First-principles data

When orthorhombic Li$_{4}$Pd in Immm is calculated with r2SCAN+SOC (remark: doubtful: it includes the strain energy of another functional's geometry), the enthalpy of formation is -0.20 eV per atom.
Experimentally, unstrained TaSe2 (P63/mmc) has a volume of 21.67 Å³/atom (diffraction). When rhombohedral tantalum diselenide (TaSe$_{2}$) in R$\bar{3}$m (+0.8% strain applied along the [1$\bar{1}$00] axis) is calculated with r2SCAN+D3(BJ), the volume is 22.5 Å3/atom.
We ran r2SCAN+D3(BJ) on orthorhombic vanadium oxydibromide (VOBr$_{2}$) in Immm (ISPIN = 1) and found that its volume is 20.1 Å3/atom.
Measurements on CdS (P63mc) find a hole mass of 0.8 m_e (300 K). When rock-salt cadmium sulphide is calculated with DFT-r2SCAN (remark: doubtful), the direction-averaged hole mass m$_{h}$ (harmonic mean) is 0.531 m₀.
We ran PET-OMat-S (machine-learned potential) on rhombohedral CuTiB in R3m and found that its polycrystalline shear modulus in the Voigt-Reuss-Hill approximation is 81.36 GPa, its Hill-averaged Young's modulus is 206.3 GPa, its energy difference ΔE with respect to the P$\bar{3}$m1 phase is 2.58 meV per atom, its Voigt-Reuss-Hill Poisson ratio ν$_{VRH}$ is 0.268, its isotropic aggregate V$_{P}$ is 6.673 km s⁻¹ and its v$_{t}$ (polycrystal) is 3.756 km s⁻¹.
When rhombohedral Be$_{3}$CdSe$_{2}$Te$_{2}$ in R3m is calculated with DFT-HSE06, the computed bandgap energy is 2.72 eV.
We ran TM on rhombohedral CrFe$_{2}$ZnO$_{6}$ in R3 and found that its average DOS within approximately ±0.2 eV of the Fermi level is 0.433 states/eV per atom, its spin polarization near E$_{F}$ is -99.15 % and its maximum local spin moment is 3.795 μ_B.
We ran DFT-r2SCAN on Fe7InN2 in Fm-3m (+1.5% biaxial strain in the (001) plane) and found that its computed bandgap energy is 0.00 eV.
We ran LAK on orthorhombic SnSi$_{5}$Ge$_{6}$ in C222 (remark: doubtful: it includes the strain energy of another functional's geometry) and found that its enthalpy of formation is 0.07 eV per atom.
In the lab, Bi2Ir2O7 (Fd-3m) shows a band gap of 0 eV (a metal, no gap). When Bi2Ir2O7 in Fd-3m is calculated with DFT-PBEsol, the computed bandgap energy is 0.00 eV.
We ran SevenNet-l3i5 (machine-learned potential) on tetragonal CoCr$_{8}$ in I4/mmm (+1.2% strain applied along the [100] axis) and found that its strain energy is 0.636 meV per atom and its tension-positive uniaxial stress is 1.445 GPa.
We ran DFT-HSE06 on cubic NiBa$_{2}$O$_{4}$ in Fd$\bar{3}$m and found that its computed bandgap energy is 0.00 eV.
We ran vdW-DF3-opt1 on monoclinic C$_{4}$H$_{10}$F$_{4}$PbS$_{2}$ in P2$_{1}$/c (remark: doubtful: it includes the strain energy of another functional's geometry) and found that its enthalpy of formation is -0.63 eV per atom.
We ran DFT-HSE06 on monoclinic ZnBeCu$_{4}$Ge$_{2}$Se$_{6}$Te$_{2}$ in Pm ((001) in-plane biaxial strain of -0.8%) and found that its computed minimum direct energy gap is 0.508 eV.
When trigonal V$_{2}$MnPbK$_{2}$O$_{8}$ in P$\bar{3}$m1 (with the lattice vectors of K$_{2}$BaMnV$_{2}$O$_{8}$) is calculated with DFT-HSE06, the maximum local spin moment is 4.584 μ_B.
We ran TPSS on rhombohedral CuAg$_{3}$Se$_{2}$ in R32 and found that its average DOS within approximately ±0.2 eV of the Fermi level is 0.055 states/eV per atom.
We ran r2SCAN+D3(BJ) on monoclinic Sn$_{6}$P$_{3}$Se$_{4}$S$_{2}$ in C2/m and found that its volume is 23.7 Å3/atom.
When hexagonal BiAuCa in P6$_{3}$/mmc (at a pressure of 8 GPa) is calculated with DFT-r2SCAN, the ΔV/V is -13.20 %.
Experimentally, Sr2Nb2O7 (Cmc21) has a volume of 13.58 Å³/atom (diffraction). We ran DFT-PBEsol on Sr2Nb2O7 in Cmc21 and found that its volume is 13.7 Å3/atom.
When monoclinic GaAlTe$_{2}$ in Cm ((001) in-plane biaxial strain of +3%) is calculated with rVV10 (remark: doubtful: the gap is so narrow that the bands may be crossed or inverted), the computed minimum direct energy gap is 0.053 eV.
When tetragonal BaFCl in P4/nmm is calculated with DFT-PBEsol, the direction-averaged hole mass m$_{h}$ (harmonic mean) is 1.480 m₀.
When tetragonal HgPb$_{4}$S$_{3}$Se$_{2}$ in I4mm is calculated with revTPSS (remark: doubtful: it includes the strain energy of another functional's geometry), the enthalpy of formation is -0.44 eV per atom.
We ran DFT-PBEsol on trigonal Ni$_{2}$BiF$_{9}$ in P321 and found that its magnetic moment per atom is 0.17 Bohr magnetons per atom.
We ran BEEF-vdW on monoclinic GaIn$_{3}$PAs$_{3}$ in Cm ((001) in-plane biaxial strain of -1%) and found that its volume is 27.4 Å3/atom.